{"compound": "lonsdaleite (C)", "space_group": "P63/mmc", "system": "(10-11) surface, 8.7 Å film, hydrogen-capped", "method": "r2SCAN", "remark": "doubtful: it includes the strain energy of another functional's geometry", "surface energy γ relative to the bulk crystal and gas-phase H2 [J m⁻²]": -0.952}
{"compound": "MoSi2-type Zr2Pd (100) surface", "system": "6.6 Å thick", "method": "MACE-MPA-0 (machine-learned potential)", "specific surface energy [J m⁻²]": 1.80}
{"compound": "Pb4SnS3Te2", "space_group": "No. 107", "method": "r²SCAN+rVV10", "remark": "doubtful: the gap is so narrow that the bands may be crossed or inverted", "calculated direct gap Eg,dir [eV]": 0.155}
{"compound": "GeBi2Te4", "space_group": "No. 160", "method": "r²SCAN+SOC", "remark": "doubtful: the gap is so narrow that the bands may be crossed or inverted", "calculated bandgap energy [eV]": 0.04, "measured": "GeBi2Te4 (R-3m): band gap = 0.2 eV (0 K)"}
{"compound": "FeTi2S4 (001) surface", "space_group": "No. 12", "system": "15.2 Å thick", "method": "PBEsol", "remark": "doubtful", "density of states N(E) averaged over approximately EF ± 0.2 eV [states/eV per atom]": 0.489}
{"compound": "Pb2SSe", "space_group": "R-3m", "system": "P substituting for S, 25% P", "method": "r2SCAN", "calculated occupied-unoccupied gap [eV]": 0.000, "calculated widest gap in the density of states around EF [eV]": 0.222, "measured": "undoped PbS0.5Se0.5 (alloy, Fm-3m): band gap = 0.33 eV (300 K)"}
{"compound": "tetragonal WSi2", "space_group": "I4/mmm", "system": "Sn substituting for Si, under +2% of biaxial strain in the (001) plane, 10% Sn", "method": "r2SCAN", "density of states N(E) averaged over approximately EF ± 0.4 eV [states/eV per atom]": 0.103}
{"compound": "MnTi2SnO6", "space_group": "No. 146", "system": "neutral missing Ti atom (VTi) (3-fold site), cell size N_atoms = 40", "method": "PBEsol", "total magnetic moment per cell [μB]": 20, "largest single-site spin moment (m_max) [μB]": 4.373}
{"compound": "Li2TaNbO6", "space_group": "No. 148", "method": "HSE06@PBE", "calculated bandgap energy [eV]": 4.73}
{"compound": "Mo4S4Se3Te", "space_group": "No. 6", "method": "GFN1-xTB (tight binding)", "remark": "doubtful: it relaxed to a cell whose proportions differ from the given one's by over 8%", "Hill-averaged shear modulus GH [GPa]": 20.17, "Young's modulus (Voigt–Reuss–Hill average) [GPa]": 53.87, "νH": 0.336}
{"compound": "Sc3In2N5 (110) surface", "space_group": "No. 139", "system": "4.5 Å thick", "method": "PET-MAD-S 1.6 (machine-learned potential)", "specific surface energy [J m⁻²]": 1.13}
{"compound": "YPbPS (110) surface", "space_group": "No. 123", "system": "8.7 Å thick", "method": "PBE", "electron affinity (EA) [eV]": 3.12}
{"compound": "LiSi2N3 (110) surface", "space_group": "No. 36", "system": "4.6 Å thick", "method": "PBEsol", "electron affinity (EA) [eV]": 2.00}
{"compound": "W2MoGeSi5", "space_group": "No. 107", "system": "neutral missing Si atom (VSi) (site 2 of 5), relative to the pure elements, supercell of 36 atoms", "method": "PBE", "remark": "doubtful: it includes the strain energy of another functional's geometry", "ΔEf [eV]": 1.56}
{"compound": "CsOs2O6", "space_group": "I41/amd", "system": "N substituting for O, 1 in 24", "method": "PBE", "remark": "doubtful: it includes the strain energy of another functional's geometry", "substitutional energy [eV]": 2.14}
{"compound": "C54 TiSi2 (001) surface", "space_group": "No. 70", "system": "8.5 Å thick", "method": "PBEsol", "specific surface energy [J m⁻²]": 2.16}
{"compound": "Al2CS (11-20) surface", "space_group": "No. 156", "system": "8.6 Å thick", "method": "PET-MAD-S 1.6+D3(BJ) (machine-learned potential)", "specific surface energy [J m⁻²]": 1.41}
{"compound": "HfZr3N4", "space_group": "Pmmm", "method": "PBE", "E_form [eV per atom]": -1.76}
{"compound": "In2TeSe", "space_group": "No. 160", "system": "isolated sheet, 1L", "method": "LDA", "remark": "doubtful", "E_vac − E_VBM [eV]": 5.69}
{"compound": "MoNiP", "space_group": "No. 189", "system": "Co-on-Ni substitution (CoNi), 1 out of 9", "method": "PBEsol", "substitutional energy [eV]": -0.24}
{"compound": "rock-salt InTe (001) surface", "system": "6.3 Å thick", "method": "rVV10", "WF [eV]": 4.60}
{"compound": "SnPtS4", "space_group": "C2/m", "method": "PBE+D3(BJ)", "volume per atom [Å3/atom]": 20.1}
{"compound": "Na2SnWO6", "space_group": "No. 148", "system": "Mo-on-W substitution (MoW), 1 out of 4", "method": "PBEsol", "unit-cell parameter a [Å]": 5.487, "length of lattice vector c [Å]": 13.53, "⟨d⟩ from the doped site to its 6 NNs [Å]": 1.909, "ΔV/V (per-atom volumes) [%]": -0.127}
{"compound": "Hf2Zr2C3N", "space_group": "R-3m", "method": "r2SCAN", "density of states N(E) averaged over approximately EF ± 0.4 eV [states/eV per atom]": 0.132}